HSE06 hybrid DFT predicts that Ta2W2Mo [C2/m, monoclinic] has a volume of 16 Å³/atom.
rigid-ion Morse (force field) gives zincblende strontia a volume of 23 Å³/atom. Measurements on SrO (Fm-3m) find a volume of 17.19 Å³/atom (298 K, diffraction).
DFT (PBEsol) predicts that Zn4S2SeTe [Pm] has a volume of 22 Å³/atom.
DFT (PBEsol) predicts that rocksalt zinc(II) oxide ([001] axis strained uniaxially by +0.5%) has a volume of 10 Å³/atom. As measured, unstrained ZnO (P63mc) has a volume of 11.90 Å³/atom (298 K, diffraction).